Calculated properties

Crystal  Space group  System  Method  Remark  Result  lab value
GeSi2  C2/c, #15  -  PBE  -  volume 22 Å³/atom  -
Y2O3  Pbcn, #60  -  r2SCAN+D3(BJ)  -  formation energy -3.9 eV/atom  Y2O3 (Ia-3): formation enthalpy -1906 kJ/mol (298 K)
YInSSe2  -  2D sheet  HSEsol  -  computed widest gap near the Fermi level 2.396 eV; computed gap between filled and empty levels 2.396 eV  -
MgCdZn3O5  R3m, #160  -  SevenNet-0 (machine-learned potential)  -  formation energy -1.6 eV/atom  -
Al2PSb  P3m1  (11-20) surface, 14.3 Å film  HSE06@PBE  -  ionization potential 5.0 eV  -
AlN  F-43m  (110) surface, 12.4 Å film  BLYP  -  electron affinity 2.4 eV  AlN (phase not stated): electron affinity 1.9 eV (clean surface, approximate)
PtCuAl4  I422, #97  Al-site In (In_Al), with 6.25% indium  PBE  -  lattice constant a 6.184 Å; lattice constant c 5.029 Å; mean distance from the doped site to its 15 nearest neighbours 3.073 Å; change in volume per atom 1.765 %  -
HfSc3N4  Pm-3m, #221  -  r2SCAN  -  density of states within about 0.4 eV of the Fermi level 0.145 states/eV per atom  -
NiAs-type SnCu  P63/mmc, #194  (10-10) facet, thickness t = 7.1 Å  PBEsol  -  work function 4.3 eV  -
wurtzite ZnO  P63mc  (11-20) surface, 6.6 Å film  PBE  -  mean distance to the nearest neighbour 1.927 Å; distance between the film's outermost nuclei 4.955 Å; shortest distance between two atoms 1.887 Å  -
SnCdSeTe  R3m, #160  neutral Sn-on-Se antisite defect (Sn_Se), 28-atom supercell  PBE  -  mean outward shift of the defect site's first shell of neighbours 0.048 Å; largest shift of a host atom 0.158 Å  -
Pb2CaWO6  I4/m, #87  -  vdW-DF2  -  formation energy -2.4 eV/atom  -
TiNbSi4  Amm2  -  rVV10  -  density of states within about 0.4 eV of the Fermi level 0.395 states/eV per atom  -
TiW  Cmmm, #65  (010) facet, thickness t = 11.3 Å  r2SCAN  -  computed band gap 0.0 eV  -
Ga4AlAs3PSb  Cm, #8  -  SevenNet-l3i5 (machine-learned potential)  -  shear modulus (Hill average) 30.29 GPa; Young's modulus (Hill average) 77.88 GPa; highest zone-centre vibration of the computed cell 384.0 cm⁻¹; energy of mixing from Ga4AlAs4Sb and Ga4AlP4Sb in the Cm structure -5.030 meV/atom; Poisson's ratio (Hill average) 0.286; Vickers hardness (empirical estimate) 4.573 GPa  -
HfWO5  Pmc21, #26  -  PBE+U  -  electron effective mass 1.79 m_e  -
Li2MgBi  P4/mmm  In substituting for Bi, 1 in 8  r2SCAN  doubtful  substitution energy 1.0 eV  -
Ge2Si3C3Sn2  P3m1, #156  -  PET-MAD-S 1.6 (machine-learned potential)  -  bulk modulus 114 GPa  -
ordered Mg0.2Hg0.8Te  I-4m2, #119  (100) facet, thickness t = 9.2 Å  PBEsol  -  surface energy 0.2 J/m2  -
ordered In0.5Al1.5O3  R3, #146  neutral Al vacancy (V_Al) (site 2 of 3), vs. pure elements, 40 atoms/cell  PBE+D3  doubtful: it includes the strain energy of another functional's geometry  formation energy 11.9 eV  -
ordered Mg0.2Zn0.8S  I-4, #82  (100) facet, thickness t = 4.3 Å  PBEsol+D3  -  electron affinity 4.1 eV  -
Al2AsSb  P3m1  -  MACE-MPA-0+D3(BJ) (machine-learned potential)  -  formation energy -0.2 eV/atom  -
ordered Mg0.5Zn0.5O  Pmma, #51  Zn-site Al (Al_Zn), 1 in every 8 substituted  optB88-vdW  -  computed widest gap near the Fermi level 1.662 eV; computed gap between filled and empty levels 0.000 eV  Mg0.5Zn0.5O (alloy, P63mc): band gap 4.5 eV (film)
LaYC2I2  Cm, #8  2D sheet, 2 ML  PBE+D3(BJ)  doubtful  work function 4.5 eV  -